Simulation summary

HfZr2TiO8 (Pm), +2.4% uniaxial strain along [100] | GGA-PBE | cell volume per atom 20.3 Å³ per atom
TiZrPb₂O₆ (Pmm2, no. 25), ε_biax = -0.5% in the (001) plane | GGA-PBEsol | cell volume per atom 13.6 Å³ per atom
Ru₃Co₃MoW (P6̄m2, no. 187) | GGA-PBE | cell volume per atom 13.0 Å³ per atom
CoIrSi₂ (P4/mmm, no. 123) | GGA-PBE | cell volume per atom 12.1 Å³ per atom
TiZrHf₂O₈ (Pm, no. 6) | GGA-PBEsol | cell volume per atom 11.0 Å³ per atom
NiCoRuCu (F4̄3m, no. 216) | PBE+rVV10L | cell volume per atom 12.1 Å³ per atom
2H-AlAuO₂ (P6₃/mmc, no. 194), ε_biax = +0.5% in the (0001) plane | GGA-PBEsol | cell volume per atom 11.3 Å³ per atom
WTi₃Si₈ (Amm2, no. 38) | GGA-PBE | cell volume per atom 14.3 Å³ per atom
Zr₂Y₂O₇ pyrochlore, ε_biax = -2.4% in the (001) plane | PET-OMat-S+D3(BJ) (machine-learned potential) | cell volume per atom 12.7 Å³ per atom
NiAs-type MnSe (P63/mmc), -2% biaxial strain in the (0001) plane | LDA | cell volume per atom 16.8 Å³ per atom [experiment: unstrained MnSe (P63mc): volume = 24.70 Å³/atom (diffraction)]
HfTiSn2S8 (C2/m) | r²SCAN | cell volume per atom 22.7 Å³ per atom
Au2SbAsO8 (C2) | GGA-PBE | cell volume per atom 17.9 Å³ per atom
NbW₂TiS₈ (P3m1, no. 156) | PBE+D3(BJ) | cell volume per atom 17.9 Å³ per atom
Ge₂SbGaTe₅ (P3m1, no. 156), ε_biax = +1.5% in the (0001) plane | rev-vdW-DF2 | cell volume per atom 28.7 Å³ per atom
W3Ge2Si4 (Cm), at 8 GPa | r²SCAN | cell volume per atom 13.5 Å³ per atom
Zr₂SrPbO₆ (R3m, no. 160) | GGA-PBEsol | cell volume per atom 14.4 Å³ per atom